Simulation summary

Experimentally, unstrained Si2N2O (Cmc21) has a volume of 11.76 Å³/atom (diffraction). With PET-OMat-S+D3(BJ) (machine-learned potential), we obtain for sinoite (disilicon dinitride oxide) (-1.5% biaxial strain in the (010) plane) a volume of 11.6 Å³ per atom.